Simulation summary

With r²SCAN, we obtain for an In-for-Al substitution (In_Al) (7-fold site) in Mg₂La₃Al₇ [R3̄m] (1 out of 28) a lattice constant a of 5.793 Å, a lattice constant c of 27.52 Å, a mean distance from the doped site to its 7 nearest neighbours of 2.932 Å and a change in volume per atom of 0.680 %.

Calculations on NbRh [P4/mmm] with r²SCAN yield a lattice constant a of 2.853 Å and a lattice constant c of 3.842 Å. In the lab, it shows a = 2.842, c = 3.809 Å (diffraction).

With r²SCAN, we obtain for a Pd-for-Ag substitution (Pd_Ag) in Ca₂AgSi₃ [Fmmm] (1 out of 4) a lattice constant a of 8.276 Å, a lattice constant b of 8.602 Å, a lattice constant c of 14.34 Å, a mean distance from the doped site to its 3 nearest neighbours of 2.389 Å and a change in volume per atom of -0.947 %.

Calculations on a Zn-for-Pt substitution (Zn_Pt) in Pt₄Ag₅ [I4/mmm] (1 out of 12) with r²SCAN yield a lattice constant a of 8.555 Å, a lattice constant c of 3.986 Å, a mean distance from the doped site to its 12 nearest neighbours of 2.816 Å and a change in volume per atom of -0.408 %.